According to r2SCAN+rVV10, ZnIn2SnAs4 (I-42m) has a shear modulus μ of 32 GPa and a Young's modulus (Y) of 81 GPa. At the r²SCAN level, SrIn2P2 (P63/mmc) shows a shear modulus μ of 38 GPa and a Young's modulus (Y) of 93 GPa. At the r2SCAN+rVV10 level, Bi1 Ga2 Te1 (P-3m1, #164) shows a shear modulus μ of 17 GPa and a Young's modulus (Y) of 43 GPa. At the r²SCAN level, Hg3 P6 Pd20 (Fm-3m, #225) shows a shear modulus μ of 34 GPa and a Young's modulus (Y) of 96 GPa. According to r²SCAN, C1 Cu1 V2 (P63/mmc, #194) has a shear modulus μ of 61 GPa and a Young's modulus (Y) of 166 GPa. At the r2SCAN+U level, MgFe2O4 (Fd-3m) shows a shear modulus μ of 74 GPa and a Young's modulus (Y) of 194 GPa. In the lab, MgFe2O4 (alloy, Fd-3m) shows a shear modulus of 80.1 GPa (ultrasonics at 300 MPa). At the r²SCAN level, Al4 Fe3 Mn1 (P4/mmm, #123) shows a shear modulus μ of 72 GPa and a Young's modulus (Y) of 182 GPa. According to r²SCAN, Ca2 Ge3 La3 (P63/mcm, #193) has a shear modulus μ of 32 GPa and a Young's modulus (Y) of 80 GPa. According to r²SCAN, Hf1 Mo1 Ni6 (P-6m2, #187) has a shear modulus μ of 91 GPa and a Young's modulus (Y) of 240 GPa. According to r2SCAN+rVV10, Ga2 Ge1 Se1 (P-4m2, #115) has a shear modulus μ of 37 GPa and a Young's modulus (Y) of 94 GPa. At the r2SCAN+U+rVV10 level, Ge1 Ni1 O3 (C2/c, #15) shows a shear modulus μ of 71 GPa and a Young's modulus (Y) of 185 GPa. At the r²SCAN level, Ce2 Os1 Si1 (R3m, #160) shows a shear modulus μ of 58 GPa and a Young's modulus (Y) of 146 GPa. According to r2SCAN+rVV10, Cd7 Cu1 Hg24 Se32 (Cm, #8) has a shear modulus μ of 11 GPa and a Young's modulus (Y) of 32 GPa. At the r2SCAN+rVV10 level, ZrNbTe4 (C2/m) shows a shear modulus μ of 23 GPa and a Young's modulus (Y) of 55 GPa. According to r²SCAN, Ba2ZnV2O8 (P21/c) has a shear modulus μ of 28 GPa and a Young's modulus (Y) of 75 GPa. According to r²SCAN, Bi2 Mg1 Rh1 (P-3m1, #164) has a shear modulus μ of 25 GPa and a Young's modulus (Y) of 67 GPa. According to r²SCAN, H1 Mg2 Na1 O9 Si3 (P-1, #2) has a shear modulus μ of 63 GPa and a Young's modulus (Y) of 159 GPa. At the r²SCAN level, Mg2 Mn3 O8 (C2/m, #12) shows a shear modulus μ of 60 GPa and a Young's modulus (Y) of 159 GPa. At the r2SCAN+U level, ZnV2O6 (C2/c) shows a shear modulus μ of 29 GPa and a Young's modulus (Y) of 77 GPa. At the r²SCAN level, C3 Mg1 Zr4 (R-3m, #166) shows a shear modulus μ of 83 GPa and a Young's modulus (Y) of 203 GPa. According to r2SCAN+rVV10, silicon phosphide (SiP) (P63/mmc, #194) has a shear modulus μ of 31 GPa and a Young's modulus (Y) of 75 GPa. According to r²SCAN, N4 Sc4 Zr1 (I4/m, #87) has a shear modulus μ of 125 GPa and a Young's modulus (Y) of 303 GPa. At the r²SCAN level, Al1 Cu1 La2 (P21/m, #11) shows a shear modulus μ of 18 GPa and a Young's modulus (Y) of 49 GPa. At the r2SCAN+rVV10 level, Hg1 Mg1 O2 (R-3m, #166) shows a shear modulus μ of 27 GPa and a Young's modulus (Y) of 75 GPa.